We ran WC on Cs2NaIrCl6 in Fm-3m and found that its harmonic mean of the directional hole effective masses is 2.721 m_e.
We ran MACE-MPA-0 (machine-learned potential) on Pb6S3Se2Te in P3m1 and found that its volume per atom is 36.8 Å3/atom.
When SrCuAgGeS3Se in P1 (at 8 GPa) is calculated with DFT-HSE06 (remark: doubtful: this method may have relaxed the cell to another structure than the given one), the theoretical lowest direct band-gap energy E_dir is 1.563 eV.
We ran DFT-PBEsol on Cs2PdH6 in Fm-3m and found that its theoretical lowest direct band-gap energy E_dir is 3.323 eV.
In the lab, CuBS2 (I-42d) shows an optical gap of 3.61 eV (at an unstated temperature, by diffuse reflectance, on a powder). We ran DD-RSH-CAM on CuBS2 in I-42d (+4.5% uniaxial strain along [001]) and found that its theoretical band gap Eg is 3.38 eV.
When Cd3MgS2Te2 in R3m is calculated with PET-OMAD-S (machine-learned potential), the ΔEf is -0.60 eV atom⁻¹.
We ran MACE-MPA-0 (machine-learned potential) on Hf4MoPd in P4/mmm and found that its elastic modulus C44 is 48.73 GPa, its Poisson's ratio (Voigt–Reuss–Hill average) is 0.358, its longitudinal sound speed in the polycrystalline material is 3.816 km s⁻¹, its aggregate shear-wave velocity VS is 1.792 km s⁻¹ and its Debye temperature from elastic constants is 222.5 K.
When L12 Pd3Sn in Pm-3m (+3.6% biaxial strain in the (001) plane) is calculated with DFT-r2SCAN (remark: without LO-TO splitting), the highest optical phonon frequency at Γ is 193 cm⁻¹.
When AgAuTe2 in P3m1 is calculated with DFT-PBEsol, the bulk elastic modulus is 56 GPa.
When MnRu2As in Fm-3m is calculated with DFT-PBEsol, the bulk elastic modulus is 244 GPa.
We ran DFT (LDA) on ZrIrSb in F-43m ((001) biaxial strain, ε = -1.2%) and found that its volume per atom is 20.0 Å3/atom.
When LaInSe2 in R3m is calculated with DFT-r2SCAN, the volume per atom is 32.3 Å3/atom.
We ran DFT-HSE06 on YOs2GeAs in I4mm and found that its lowest zone-center optical phonon frequency (negative if imaginary) is 115.5 cm⁻¹.
When SrGeAs2O8 in C2/m is calculated with G0W0+BSE, the BSE refractive index at 589 nm is 1.773.
We ran DFT-HSE06 on BaMg4Sn2Si in P4/mmm and found that its elastic modulus C33 is 91.14 GPa, its elastic modulus C44 is 34.71 GPa, its Poisson's ratio (Voigt–Reuss–Hill average) is 0.203, its longitudinal sound speed in the polycrystalline material is 4.819 km s⁻¹, its aggregate shear-wave velocity VS is 2.943 km s⁻¹ and its Debye temperature from elastic constants is 325.6 K.
When ZrSi2O6 in P-31m is calculated with rigid-ion Morse (force field) (remark: without LO-TO splitting), the highest optical phonon frequency at Γ is 967 cm⁻¹.
We ran HSE06+D3(BJ) on Hg3GeSe4 in C2 and found that its volume per atom is 26.6 Å3/atom.
We ran DFT-PBEsol on Ag4Sn2SeS3Te2 in P1 and found that its aggregate shear-wave velocity VS is 1.525 km s⁻¹ and its Debye temperature from elastic constants is 171.3 K.
We ran DFT-r2SCAN on Zr2CN in Pmmn and found that its volume per atom is 12.6 Å3/atom.
When BiSeO in I4/mmm (under uniaxial strain of +2% in the [001] direction) is calculated with DFT-r2SCAN, the energy difference ΔE with respect to the unstrained lattice is 2.457 meV per atom and the σ (uniaxial, tension positive) is 2.018 GPa.
We ran PET-MAD-S 1.6 (machine-learned potential) on Ga2AlN2As in P3m1 (P = 6 GPa) and found that its volume per atom is 13.6 Å3/atom.
We ran DFT-PBEsol on AgInGeSe4 in I-4 (under uniaxial strain of +0.5% in the [001] direction) and found that its volume per atom is 25.5 Å3/atom.
When TiWPtCu in Pmmm is calculated with WC, the volume per atom is 14.3 Å3/atom.
We ran r2SCAN+rVV10 on CrNi2Pd in P4/mmm and found that its magnetic moment per atom is 0.56 Bohr magnetons per atom.